compound, space group, case, functional, calculated lowest direct bandgap [eV], observed
hexagonal TiO₂, P6₂22, -, HSEsol, 5.102, "TiO2 (anatase, I41/amd): smallest direct gap 3.98 eV (experiment quoted from earlier work)"
CdI₂, -, atomically thin sheet, DFT (PBE), 2.725, -
Ge₂Sc₂S₅, -, atomically thin sheet, DFT (PBEsol), 0.845, -
Cd2SeTe, R3m, +1% biaxial strain in the (0001) plane, HSE06@PBE, 0.789, -